HSE06 hybrid DFT run on K2Pd3Te4 (P4/nmm) finished: net magnetization = 0.00 μB per atom
HSE06 hybrid DFT run on ZnHfN2 (P3m1) finished: calculated Eg (direct) = 3.69 eV, mass per unit volume = 9.33 g/cm³, formation energy with respect to competing phases = -45 meV atom⁻¹
r2SCAN+U run on Ta2VO6 (P42/mnm) finished: V/N = 11.6 Å³/atom; vs measured: volume = 11.05 Å³/atom (diffraction)
r2SCAN meta-GGA run on BaTa4O8 (P-6m2) finished: V/N = 15.5 Å³/atom
r2SCAN meta-GGA run on HfGeI6 (R3) finished: calculated Eg = 2.31 eV
r2SCAN meta-GGA run on K2Na2BeP2 (R-3m) finished: formation energy from the elements = -0.48 eV/atom
HSEsol run on ZnAl3As3Se (Pmn21) finished: formation energy from the elements = -0.64 eV/atom
r2SCAN meta-GGA run on FeCoSi2 (P21), (1 0 0) slab finished: surface energy = 2.22 J m⁻²
Meep, on r2SCAN run on Co2PtAl3 (P-3m1) finished: image contrast of the mask's dense lines = 97.6 %, best focus (BF) difference between two pitches on the photomask = 5.9 nm
r2SCAN meta-GGA run on Sc7O8 (Fm-3m) finished: minimum over directions of the r2SCAN phonon-limited resistivity ρ at room temperature = 33.50 μΩ·cm, ρ_max/ρ_min over crystal directions in r2SCAN = 1.00, Ziman resistivity ρe-ph at T = 77 K = 2.44 μΩ·cm, r2SCAN phonon-limited TCR at room temperature = 0.423 % per K, Drude relaxation time at room temperature (r2SCAN) = 6.8 fs, r2SCAN plasma frequency = 4.63 eV
r2SCAN+rVV10 run on Cd5Ga2Sb2S5 (Imm2), (100) surface finished: surface energy = 0.59 J m⁻²
r2SCAN meta-GGA run on ZrPtSi (F-43m) finished: mass per unit volume = 9.17 g/cm³, formation energy with respect to competing phases = 94 meV atom⁻¹, atomisation energy per atom = 6.49 eV/atom
r2SCAN meta-GGA run on PtGeO4 (I41md) finished: mass per unit volume = 9.08 g/cm³, formation energy with respect to competing phases = 1 meV atom⁻¹, atomisation energy per atom = 4.71 eV/atom
a photodiode's simulation (drift-diffusion, with HSE06's gap and carriers and r2SCAN+rVV10's spectrum) run on RbCuSe (P63/mmc), wavelength: 980, thickness: 1500, diameter: 20, bias: 2, gap: HSE06, bands: hse06 finished: photodiode quantum efficiency (QE) at 980 nm = 0.00 %, bandwidth-efficiency product = 0.00 GHz
r2SCAN meta-GGA run on TiTa2O6 (P42/mnm) finished: compression modulus = 211 GPa
r2SCAN meta-GGA run on MgMoO4 (F-43m) finished: net magnetization = 0.00 μB per atom